DFT results

Task: estimate the PBEsol result for hafnium silicate (HfSiO$_{4}$) (space group Cmmm).
Answer: formation energy -3.06 eV/atom
In experiments on HfSiO4 (I41/amd), the formation enthalpy is -2050 kJ/mol (powder, 298 K, drop solution calorimetry).